Computed values

compound	symmetry	system	method	remark	result	measured
lanthanum tantalum oxide LaTaO₄	C2/c, no. 15	(0 1 0)-oriented surface, against: SiC	HSE06, as a correction to r2SCAN	-	HSE06-calculated ionization energy (IE) 7.89 eV; E_vac − EC (HSE06) 2.21 eV	-
nickel vanadium tungsten oxide Ni₆V₂W₂O₁₇	R32, no. 155	(0001)-oriented surface	HSE06, as a correction to r2SCAN+U+rVV10	-	HSE06-calculated ionization energy (IE) 10.09 eV; HSE06 electron affinity of the most stable surface 7.26 eV	-
Ni₆Mo₂Sb₂O₁₇	R32, no. 155	(0001)-oriented surface	HSE06, as a correction to r2SCAN+U+rVV10	-	HSE06-calculated ionization energy (IE) 9.53 eV; HSE06 electron affinity of the most stable surface 5.53 eV	-
BiV₄O₈(AsO₄)₃	P4̄, no. 81	(0 0 1)-oriented surface	HSE06, as a correction to r2SCAN+rVV10	the crystal distorts in a learned potential	HSE06-calculated ionization energy (IE) 9.68 eV; HSE06 electron affinity of the most stable surface 7.07 eV	-
La₂MgSiN₄	P2₁/m, no. 11	(0 1 0)-oriented surface	HSE06, as a correction to r2SCAN+rVV10	-	HSE06-calculated ionization energy (IE) 5.86 eV; E_vac − EC (HSE06) 3.84 eV	-
CsPrTeCl₂	Pnma, no. 62	(1 0 1)-oriented surface, against: GaAs	HSE06, as a correction to r2SCAN+rVV10	4f levels left out	HSE06-calculated ionization energy (IE) 5.26 eV; E_vac − EC (HSE06) 2.65 eV	-
Sr5LaAlHf3Ge2O18	C2	(100) surface, against: GaN	HSE06, as a correction to r2SCAN	about 1.2 eV less on a face of like energy	HSE06-calculated ionization energy (IE) 7.43 eV; E_vac − EC (HSE06) 1.05 eV	-
samarium molybdenum oxide Sm₆MoO₁₂	R3̄, no. 148	(0001)-oriented surface	HSE06, as a correction to r2SCAN+rVV10	4f levels left out	HSE06-calculated ionization energy (IE) 6.70 eV; E_vac − EC (HSE06) 3.23 eV	-
Gd2W4O15	P21/c	(011) surface	HSE06, as a correction to r2SCAN+rVV10	about 1.2 eV more on a face of like energy	HSE06-calculated ionization energy (IE) 8.90 eV; HSE06 electron affinity of the most stable surface 3.40 eV	-
ZnCrO4	Cmcm	(011) surface	HSE06, as a correction to r2SCAN+rVV10	-	HSE06-calculated ionization energy (IE) 8.90 eV; HSE06 electron affinity of the most stable surface 5.56 eV	-
Cs₆As₂Se₇	P2₁/m, no. 11	(0 1 0)-oriented surface	HSE06, as a correction to r2SCAN+rVV10	-	HSE06-calculated ionization energy (IE) 3.59 eV; HSE06 electron affinity of the most stable surface 1.70 eV	-
yttrium scandium bromide YScBr₃	C2/m, no. 12	(2 0 1̄)-oriented surface, against: TiO2	HSE06, as a correction to r2SCAN+rVV10	-	HSE06-calculated ionization energy (IE) 4.22 eV; E_vac − EC (HSE06) 3.14 eV	-
nickel vanadium oxide Ni₂V₂O₇	P3̄, no. 147	(0001)-oriented surface	HSE06, as a correction to r2SCAN+rVV10	-	HSE06-calculated ionization energy (IE) 9.74 eV; HSE06 electron affinity of the most stable surface 7.29 eV	-
PbHf₃Si₄O₁₆	P4̄m2, no. 115	(1 0 0)-oriented surface	HSE06, as a correction to r2SCAN+rVV10	-	HSE06-calculated ionization energy (IE) 9.06 eV; HSE06 electron affinity of the most stable surface 5.53 eV	-
AuVO4	P21/m	(001) surface	HSE06, as a correction to r2SCAN+rVV10	-	HSE06-calculated ionization energy (IE) 9.44 eV; HSE06 electron affinity of the most stable surface 7.09 eV	-
Cd5(SH)S4Cl	Pm	(001) surface	HSE06, as a correction to r2SCAN+rVV10	from the mean of two unlike faces	HSE06-calculated ionization energy (IE) 7.13 eV; HSE06 electron affinity of the most stable surface 4.66 eV	-
cesium copper tungsten sulfide CsCuWS₄	I4̄, no. 82	(1 0 0)-oriented surface, against: water	HSE06, as a correction to r2SCAN+rVV10	-	HSE06-calculated ionization energy (IE) 6.20 eV; E_vac − EC (HSE06) 3.54 eV	-
rubidium rhodium iodide Rb₃Rh₂I₉	R3m, no. 160	(0001)-oriented surface	HSE06, as a correction to r2SCAN+rVV10	-	HSE06-calculated ionization energy (IE) 5.96 eV; E_vac − EC (HSE06) 4.22 eV	-
WO(PO₄)F	P1̄, no. 2	(0 0 1)-oriented surface	HSE06, as a correction to r2SCAN+rVV10	-	HSE06-calculated ionization energy (IE) 9.96 eV; HSE06 electron affinity of the most stable surface 5.20 eV	-
DyTiO₃Cl	C2/m, no. 12	(0 0 1)-oriented surface	HSE06, as a correction to r2SCAN+rVV10	4f levels left out	HSE06-calculated ionization energy (IE) 8.47 eV	-
cesium lithium copper telluride Cs₂LiCuTe₂	Ibam, no. 72	(0 1 0)-oriented surface	HSE06, as a correction to r2SCAN+rVV10	-	HSE06-calculated ionization energy (IE) 2.09 eV; HSE06 electron affinity of the most stable surface -0.03 eV	-
thallium chloride TlCl₃	Pnnm, no. 58	(0 1 3)-oriented surface	HSE06, with the vacuum from r2SCAN+rVV10	-	HSE06-calculated ionization energy (IE) 8.89 eV; HSE06 electron affinity of the most stable surface 6.45 eV	-
U₂ZrO₄Cl₈	P1̄, no. 2	(0 0 1)-oriented surface	HSE06, as a correction to r2SCAN	-	HSE06-calculated ionization energy (IE) 8.39 eV; E_vac − EC (HSE06) 5.55 eV	-
CrV5F24	P-1	(01-2) surface	HSE06, as a correction to r2SCAN+rVV10	-	HSE06-calculated ionization energy (IE) 10.50 eV; HSE06 electron affinity of the most stable surface 7.75 eV	-
Ca₄Bi₉CdSbO₃₀	P3, no. 143	(0001)-oriented surface	HSE06, as a correction to r2SCAN+rVV10	-	HSE06-calculated ionization energy (IE) 8.93 eV; HSE06 electron affinity of the most stable surface 6.54 eV	-
PrBr₂Cl	P2₁/m, no. 11	(0 0 1)-oriented surface	HSE06, as a correction to r2SCAN+rVV10	4f levels left out	HSE06-calculated ionization energy (IE) 8.06 eV; HSE06 electron affinity of the most stable surface 3.39 eV	-
In(SeO₄)(OH)	P2₁/c, no. 14	(1 0 0)-oriented surface	HSE06, as a correction to r2SCAN+rVV10	-	HSE06-calculated ionization energy (IE) 9.32 eV; HSE06 electron affinity of the most stable surface 4.77 eV	-
Cu2HgSiSe3S	Cm	(110) surface	HSE06, as a correction to r2SCAN+rVV10	about 0.4 eV more on a face of like energy; a learned potential puts a cut that couldn't be used 0.11 J/m² lower	HSE06-calculated ionization energy (IE) 5.35 eV; HSE06 electron affinity of the most stable surface 4.24 eV	-
TbH₂Cl	R3̄m, no. 166	(0001)-oriented surface	HSE06, as a correction to r2SCAN+rVV10	4f levels left out	HSE06-calculated ionization energy (IE) 5.59 eV; HSE06 electron affinity of the most stable surface 3.14 eV	-
titanium oxide TiO₂	Pmmn, no. 59	(0 0 1)-oriented surface	HSE06, as a correction to r2SCAN+rVV10	-	HSE06-calculated ionization energy (IE) 9.46 eV; HSE06 electron affinity of the most stable surface 4.80 eV	TiO2 (P42/mnm): ionisation energy 7.57 eV (single crystal, (001) face, UPS work function plus XPS valence-band edge); TiO2 (phase not stated): electron affinity 4 eV
MgHfTa2O8	C2/c	(010) surface, against: SiC	HSE06, as a correction to r2SCAN	-	HSE06-calculated ionization energy (IE) 8.43 eV; E_vac − EC (HSE06) 2.51 eV	-
Cs2HfCl6	Fm-3m	(111) surface	HSE06, with the vacuum from r2SCAN+rVV10	-	HSE06-calculated ionization energy (IE) 7.66 eV; HSE06 electron affinity of the most stable surface 2.11 eV	-